Crystal & Space group & System & Theory & Remark & Result & lab value \\
\hline
Ag2CuO4 & I4_1/a, tetragonal & - & r²SCAN+U+rVV10 & - & largest local moment 0.65 μB; μ_0M 0.00 T; energy of the lowest non-ferromagnetic order relative to the ferromagnetic state -6 meV per magnetic atom & - \\
Ti2Mo5Bi2 & I4/mmm, tetragonal & - & rev-vdW-DF2 & - & net magnetization 0.0 μB per atom & - \\
Zn2PI & Pna2_1, orthorhombic & Li substituting for Zn (Li(Zn)) & r²SCAN+rVV10, against HSE06's band edges & - & acceptor ionization energy ΔE_A from the valence band edge 0.76 eV; depth of the defect's deepest level from the nearer band edge 0.76 eV & - \\
Li5AlSiSe2 & P-3m1, trigonal & - & r²SCAN & - & net magnetization 0.0 μB per atom & - \\
TlTc2O8 & P-1, triclinic & - & r²SCAN+rVV10 & - & mass density 4.89 g/cm3; decomposition energy (negative if stable) 20 meV/atom; E_coh per atom 4.85 eV per atom & - \\
CdF2·2H2O & I-4m2 & (110) surface & r²SCAN+rVV10 & - & γ_surf 0.4 J m⁻² & - \\
(111) VReSi4 surface & Cmmm, orthorhombic & - & r²SCAN & - & electron work function 5.0 eV & - \\
Er3NiRhSi4 & P-6, hexagonal & - & r²SCAN+rVV10 & - & ΔE_f -0.9 eV per atom & - \\
TlInCl2 & P213 & - & HSE & - & calculated band gap 2.8 eV & - \\
CoIr4 & I4/m & - & r²SCAN & the magnetic order is undecided & largest local moment 1.97 μB; μ_0M 0.00 T; magnitude of the spin polarisation P at the Fermi energy 0.00 %; energy of the lowest non-ferromagnetic order relative to the ferromagnetic state -3 meV per magnetic atom & - \\
TaReO6 & Pc, monoclinic & - & r²SCAN & - & ΔE_f -2.2 eV per atom & - \\
CsSmMgSe3 & Cmcm, orthorhombic & - & HSE & 4f levels left out & calculated band gap 3.2 eV & - \\
zinc silicon nitride & P4_12_12, tetragonal & - & r²SCAN & - & shear modulus 108 GPa; Young's modulus 277 GPa & - \\
Ni11Ir24Sb & Pmmm, orthorhombic & dilute solid solution of antimony & r²SCAN & with the Sb on Ir & dopant heat of solution ΔH_sol 0.52 eV; dissolution energy per dopant atom at saturation 1.17 eV; change in supercell volume induced by a single dopant atom 5.1 Å^3; dopant–vacancy binding energy 0.28 eV & - \\
YBi3O6 & P-1, triclinic & - & r²SCAN+U & - & ΔE_f -2.0 eV per atom & - \\
TlSbSe2 & C2/m, monoclinic & - & r²SCAN+rVV10 & - & mass density 7.19 g/cm3; decomposition energy (negative if stable) -19 meV/atom; E_coh per atom 3.02 eV per atom & - \\
Ba5Ta6O18 & Pmmm, orthorhombic & - & r²SCAN & - & E_surf for the lowest-energy termination of the most easily formed face 0.45 J m⁻² & - \\
pyrochlore gadolinium stannate & - & - & HSE & - & calculated band gap 4.5 eV & band gap = 4.9 eV (experimental value quoted from Pei et al.) \\
(100) Al5Si18C20PN4 surface & Pm, monoclinic & - & r²SCAN & may be polar & γ_surf 3.4 J m⁻² & - \\
manganese mononitride & F-43m, cubic & - & r²SCAN & - & largest local moment 2.84 μB; μ_0M 0.00 T; magnitude of the spin polarisation P at the Fermi energy 0.00 %; energy of the lowest non-ferromagnetic order relative to the ferromagnetic state -151 meV per magnetic atom & MnN (theta-MnN, tetragonally distorted NaCl type, I4/mmm): ordered moment = 3.3 μB (for Mn, 300 K, neutron powder diffraction) \\
Sn3SiO4(PO4)2 & P1 & - & r²SCAN & - & volume 14 Å³/atom & - \\
Li3Mg22ZrGe13 & R3 & (0001) surface & r²SCAN & on the Mg12Zr side of (0001), with the saddle 0.64 eV below the gas & NH3 dissociation barrier starting from the gas-phase molecule at the r2SCAN level 0.00 eV & - \\
(100) Cu3Mn2Ta2O12 surface & Pn-3, cubic & - & r²SCAN+U & - & γ_surf 1.8 J m⁻² & - \\
RbAgCuVTe4 & Ama2, orthorhombic & start: r²SCAN & GW (G₀W₀@r²SCAN) & - & calculated band gap 1.2 eV & - \\
Sr2La3In2TaO12 & P2_1/c, monoclinic & - & r²SCAN & - & mass density 6.80 g/cm3; decomposition energy (negative if stable) 53 meV/atom; E_coh per atom 6.15 eV per atom & - \\
Cs2LuYSi2S8 & C2 & - & r²SCAN & - & shear modulus 9 GPa; Young's modulus 24 GPa & - \\
HfTaC2 & P4/mmm & - & r²SCAN & - & volume 12 Å³/atom & - \\
ordered Ca2Sn0.5Si0.5O2 & Pmn2_1, orthorhombic & - & r²SCAN & - & mass density 3.35 g/cm3; decomposition energy (negative if stable) 129 meV/atom; E_coh per atom 5.24 eV per atom & - \\
Ba11Ti8O26(O2) & Pmmm, orthorhombic & - & r²SCAN+U+rVV10 & - & ΔE_f -3.3 eV per atom & - \\
SmRhO3 & P2_1/m, monoclinic & - & r²SCAN+rVV10 & - & ΔE_f -2.4 eV per atom & - \\
ZnHfN2 & P3m1 & - & r²SCAN+rVV10 & - & mass density 9.43 g/cm3; decomposition energy (negative if stable) -68 meV/atom; E_coh per atom 5.74 eV per atom & - \\
KPbBiTeO6 & R-3, rhombohedral & - & HSE & - & calculated direct band gap 4.02 eV; calculated band gap with SOC 3.89 eV & - \\